{"compound": "CuGa2Te4", "space_group": "I-42m", "system": "started as Fmm2", "method": "PET-OMAD-S (machine-learned potential)", "isotropic shear modulus μ (Hill approximation) [GPa]": 15.19, "VRH Young's modulus [GPa]": 39.88, "elastic stiffness c11 [GPa]": 52.60, "elastic stiffness c12 [GPa]": 30.55, "elastic stiffness c13 [GPa]": 28.16, "elastic stiffness c33 [GPa]": 42.55}
{"compound": "NbC", "space_group": "Immm", "method": "PBEsol", "remark": "doubtful: the cell isn't fully relaxed", "Debye temperature (elastic) [K]": 764.4, "observed": "NbC (NaCl type, Fm-3m): Debye temperature 637 K (298 K, diffraction, X-ray Debye-Waller factors)"}
{"compound": "orthorhombic B₃N₂P", "space_group": "Fmm2", "method": "r2SCAN+D3(BJ)", "strong-absorption onset (α = 10 μm⁻¹) [eV]": 2.539, "reflectivity at 589 nm [%]": 24.88, "refractive index at a wavelength of 589 nm": 2.990, "extinction coefficient κ (λ = 589 nm)": 0.007, "refractive index at a wavelength of 193 nm": 1.685, "extinction coefficient κ (λ = 193 nm)": 0.893}
{"compound": "rhombohedral sodium lithium oxide (NaLi₅O₆)", "space_group": "R32", "method": "SevenNet-0 (machine-learned potential)", "heat of formation [eV atom⁻¹]": -1.28}
{"compound": "Ga2Al3BAs6", "space_group": "Cm", "system": "-1.2% biaxial strain in the (010) plane", "method": "PET-OMAD-S (machine-learned potential)", "total energy per atom referenced to zero strain [meV per atom]": 3.003, "mean in-plane normal stress in the tension-positive convention [GPa]": -1.909}
{"compound": "tetragonal Co₂PdGeSi₂", "space_group": "P4/mmm", "system": "pressure: 12 GPa", "method": "LAK", "net magnetic moment μ [μB per atom]": 0.27}
{"compound": "orthorhombic magnesium fluoride (MgF₂)", "space_group": "Cmce", "method": "HSE06", "theoretical band gap Eg [eV]": 9.16, "observed": "MgF2 (P42/mnm): band gap 12.4 eV (reflectance)"}
{"compound": "trigonal hafnium zirconium molybdenum nitride (HfZrMo₂N₄)", "space_group": "P3m1", "method": "rev-vdW-DF2", "volume [Å³ per atom]": 13.2}
{"compound": "triclinic Pb₄H₆Cl₁₀Si₄", "space_group": "P-1", "system": "pressure: 4.5 GPa", "method": "r2SCAN+D3(BJ)", "harmonic average of the effective mass of holes over crystal directions [m_0]": 0.544}
{"compound": "rhombohedral magnesium lanthanum manganese oxide (MgLa₂MnO₆)", "space_group": "R-3", "method": "PBEsol", "lattice parameter along the a axis [Å]": 5.490, "lattice constant c [Å]": 13.16, "mass per unit volume [g/cm3]": 6.573, "⟨dNN⟩ [Å]": 2.006}
{"compound": "monoclinic Y-Fe-Ru-Co compound Y₄FeRuCo₂", "space_group": "Pm", "system": "+1.5% biaxial strain parallel to (010)", "method": "PBEsol", "lattice parameter along the a axis [Å]": 5.511, "length of lattice vector b [Å]": 3.833, "lattice constant c [Å]": 8.096, "mass per unit volume [g/cm3]": 6.387, "⟨dNN⟩ [Å]": 2.564, "distance from iron to the closest atom in its first coordination shell [Å]": 2.190}
{"compound": "monoclinic zirconium tantalum platinum germanide (ZrTa₃Pt₂Ge₄)", "space_group": "Cm", "system": "uniaxially strained by +1% along [001]", "method": "HSE06", "DOS within ~0.2 eV of EF [states/eV per atom]": 0.281, "total energy per atom referenced to zero strain [meV per atom]": 0.682, "uniaxial stress (tension positive) [GPa]": 1.202}
{"compound": "Sr2CdZnO2S2", "space_group": "P3m1", "method": "HSE06", "theoretical direct gap Eg,dir [eV]": 3.281}
{"compound": "hexagonal Ba-Rh-Sn compound BaRh₃Sn₂", "space_group": "P6/mmm", "method": "HSE12+SOC", "DOS within ~0.2 eV of EF [states/eV per atom]": 0.229}
{"compound": "ZrTiSe4", "space_group": "P2/m", "method": "HSE06+D3(BJ)", "remark": "doubtful: the gap is so narrow that the bands may be crossed or inverted", "theoretical direct gap Eg,dir [eV]": 0.371}
{"compound": "orthorhombic Cu₂TiSeTe₂", "space_group": "Cmc2₁", "system": "uniaxially strained by -1.5% along [010]", "method": "r2SCAN", "lattice parameter along the a axis [Å]": 12.82, "length of lattice vector b [Å]": 6.348, "lattice constant c [Å]": 6.307, "mass per unit volume [g/cm3]": 6.591, "⟨dNN⟩ [Å]": 2.461, "distance from tellurium to the closest atom in its first coordination shell [Å]": 2.632}